Simulation summary

Formula; Symmetry; Case; measured; Functional; Remark; E_f [eV atom⁻¹]
BiSb3Se3Te3; Cm, No. 8; -; -; MACE-MPA-0+D3(BJ) (machine-learned potential); -; -0.25
Cd3SSe2; I-4m2, No. 119; -; -; PBEsol; doubtful: it includes the strain energy of another functional's geometry; -0.57
TaNb2V3N6; Amm2, No. 38; -; -; PBE; doubtful: it includes the strain energy of another functional's geometry; -1.05
LaY5Nb2O14; C2/m; -; -; WC; doubtful: it includes the strain energy of another functional's geometry; -3.50
WMoSe4; C2/m; sheet, 1 layer; -; r2SCAN; doubtful: it includes the strain energy of another functional's geometry; -0.66
NaBaIn3P4; P-43m, No. 215; -; -; PBE; -; -0.25
ordered Cd0.25Mg0.25Zn0.5Se; P-42m, No. 111; -; -; r2SCAN+D3(BJ); doubtful: it includes the strain energy of another functional's geometry; -0.94
Al3InSb4; Pm-3m; -; -; PET-OMat-S (machine-learned potential); -; 0.10
GaB3P4; P-43m; -; -; PBEsol; -; -0.22
CrSnO4; Cmmm; -; -; PBEsol; -; -1.80
Hf3ZrGe2Si6; C2; -; -; r2SCAN; doubtful: it includes the strain energy of another functional's geometry; -0.47
ordered TiCl1.5Br1.5; Cm, No. 8; -; -; optB88-vdW; doubtful: it includes the strain energy of another functional's geometry; -1.84
lautite (CuAsS); Pnma, No. 62; -; formation enthalpy -64.11 kJ/mol (298 K, EMF with Cu+ solid electrolyte); SevenNet-0 (machine-learned potential); -; -0.18
scandium oxide; P-3m1, No. 164; -; Sc2O3 (C-type, Ia-3): formation enthalpy -1906 kJ/mol; PBE; doubtful: it includes the strain energy of another functional's geometry; -3.50
LiPd2BiO4; P4/nmm, No. 129; -; -; PBE; -; -1.02
Sc2F3Br3; R3, No. 146; -; -; r2SCAN+D3(BJ)+SOC; doubtful: it includes the strain energy of another functional's geometry; -3.11
InS; R3m; sheet, 1 layer; -; PBE+D3(BJ); -; -0.53
tetragonal CsAuI3; I4/mmm; -; -; PBE+D3(BJ); doubtful: it includes the strain energy of another functional's geometry; -0.96
Si3HfO8; Pmmm, No. 47; -; -; PBE; doubtful: it includes the strain energy of another functional's geometry; -2.65
NbW3Se2S2Te4; Pm; -; -; PBE+D3(BJ); -; -0.45
Na2Au; I4/mcm, No. 140; -; -; PBE; -; -0.28
ordered YSc0.5Al0.5Ga2N4; C2/m, No. 12; -; -; PET-MAD-S 1.6 (machine-learned potential); -; -0.95
Hf3WO8; P1, No. 1; -; -; PBE; -; -3.00
Cr3MnGaAl; P4mm, No. 99; -; -; PBEsol; -; -0.13